At the DFT-PBEsol level, GeSb2Te4 (0001) [R-3m] (film 12.9 angstroms in thickness) shows a surface energy per unit area of 0.39 J/m^2. At the DFT (r2SCAN) level, trigonal Te (0001) [P3121] (film 6.0 angstroms in thickness) (remark: doubtful: it includes the strain energy of another functional's geometry) shows a surface energy per unit area of 0.25 J/m^2. According to DFT-PBEsol, NiCu5 (100) [C2/m] (film 4.1 angstroms in thickness) has a surface energy per unit area of 1.71 J/m^2. According to CHGNet 0.3.0 (machine-learned potential), the (11-20) surface of CoAl2 [P-3m1] (6.9 Å film) has a surface energy per unit area of 1.28 J/m^2. At the DFT (r2SCAN) level, 2H-Ag (0001) (film 9.5 angstroms in thickness) (remark: doubtful: it includes the strain energy of another functional's geometry) shows a surface energy per unit area of 0.88 J/m^2. Experimentally, Ag (Fm-3m) has a mean surface energy of 1.13 J/m² (solid-vapor interface). According to MACE-MPA-0 (machine-learned potential), ordered In0.8Al0.2P0.8Sb0.2 (010) [Cm] (film 6.3 angstroms in thickness) has a surface energy per unit area of 0.53 J/m^2. According to DFT (r2SCAN), the (100) surface of Ti2SiGe3 [C2] (4.3 Å film) (remark: doubtful: it includes the strain energy of another functional's geometry) has a surface energy per unit area of 1.25 J/m^2. According to PET-OMAD-S (machine-learned potential), Hf3Sb (0001) [P63/mmc] (film 7.7 angstroms in thickness) has a surface energy per unit area of 1.41 J/m^2. At the DFT (LDA) level, TiCrP (10-10) [P-62m] (film 11.0 angstroms in thickness) (remark: doubtful: it includes the strain energy of another functional's geometry) shows a surface energy per unit area of 3.05 J/m^2. According to MACE-MPA-0 (machine-learned potential), the (110) surface of TiNbSi4 [F222] (4.1 Å film) has a surface energy per unit area of 1.88 J/m^2. At the DFT (LDA) level, ordered In0.25Ga0.75Sb (11-20) [R3m] (film 11.2 angstroms in thickness) (remark: doubtful: it includes the strain energy of another functional's geometry) shows a surface energy per unit area of 0.58 J/m^2. According to DFT-PBE, ordered SnS0.5Se0.5 (11-20) [R-3m] (film 6.3 angstroms in thickness) has a surface energy per unit area of 0.46 J/m^2. At the PET-MAD-S 1.6 (machine-learned potential) level, gamma-TiAl (110) [P4/mmm] (film 8.0 angstroms in thickness) shows a surface energy per unit area of 1.90 J/m^2. At the DFT-PBEsol level, CoNi2Si6 (10-10) [P-3m1] (film 13.0 angstroms in thickness) shows a surface energy per unit area of 1.82 J/m^2. According to PET-OMat-S (machine-learned potential), the (111) surface of VPt3 [Pm-3m] (6.7 Å film) has a surface energy per unit area of 1.63 J/m^2. At the DFT-PBEsol level, NbGeCSi (11-20) [P3m1] (film 5.5 angstroms in thickness) shows a surface energy per unit area of 1.36 J/m^2. According to PET-OMat-S (machine-learned potential), AlBAs2 (11-20) [R3m] (film 5.6 angstroms in thickness) has a surface energy per unit area of 0.64 J/m^2. At the DFT (r2SCAN) level, ordered Zr0.5Ti0.5Si (100) [Pmn21] (film 3.7 angstroms in thickness) (remark: doubtful: it includes the strain energy of another functional's geometry) shows a surface energy per unit area of 1.96 J/m^2. At the WC level, ordered W0.5Mo0.5Si2 (110) [Cmme] (film 5.9 angstroms in thickness) (remark: doubtful: it includes the strain energy of another functional's geometry) shows a surface energy per unit area of 2.66 J/m^2. At the DFT-PBEsol level, Sr2PdO3 (010) [Immm] (film 4.0 angstroms in thickness) shows a surface energy per unit area of 1.03 J/m^2. According to PET-OMat-S (machine-learned potential), Ti2Ga (10-10) [P63/mmc] (film 15.5 angstroms in thickness) has a surface energy per unit area of 1.98 J/m^2. At the r2SCAN+SOC level, InBP2 (11-20) [R3m] (film 3.6 angstroms in thickness) (remark: doubtful: it includes the strain energy of another functional's geometry) shows a surface energy per unit area of 0.19 J/m^2. According to MEAM (force field), Mo (001) (film 6.3 angstroms in thickness) has a surface energy per unit area of 2.95 J/m^2. Experiment gives Mo (Im-3m) a mean surface energy of 3 J/m². At the SevenNet-0 (machine-learned potential) level, LaAuO2 (11-20) [R-3m] (film 5.8 angstroms in thickness) shows a surface energy per unit area of 0.65 J/m^2. At the DFT-PBE level, the (001) surface of InCl [Cmcm] (11.2 Å film) (remark: doubtful: it includes the strain energy of another functional's geometry) shows a surface energy per unit area of 0.11 J/m^2. At the PET-OMAD-S (machine-learned potential) level, the (0001) surface of geikielite (MgTiO3) [R-3] (film 4.6 angstroms in thickness) shows a surface energy per unit area of 1.16 J/m^2. At the WC level, Fe3Pd (010) [Cmmm] (film 4.2 angstroms in thickness) (remark: doubtful: it includes the strain energy of another functional's geometry) shows a surface energy per unit area of 2.33 J/m^2. At the DFT-PBE level, orthorhombic PtSi (010) (film 7.3 angstroms in thickness) shows a surface energy per unit area of 1.42 J/m^2. According to DFT-PBE, ordered Si0.5Sn0.5 (11-20) [P63/mmc] (film 3.8 angstroms in thickness) (remark: doubtful: it includes the strain energy of another functional's geometry) has a surface energy per unit area of 0.48 J/m^2. At the ADP (force field) level, alpha-Zr (0001) [P63/mmc] (film 7.8 angstroms in thickness) shows a surface energy per unit area of 0.89 J/m^2. In the lab, Zr (α (hcp), P63/mmc) shows a mean surface energy of 1.9 J/m². According to DFT-PBE, FeO (101) [P42/mmc] (film 9.9 angstroms in thickness) (remark: not the ground state) has a surface energy per unit area of 0.33 J/m^2. At the DFT-PBEsol level, ordered Hf0.5Ti0.5GeSi (100) [C2] (film 4.3 angstroms in thickness) shows a surface energy per unit area of 1.53 J/m^2.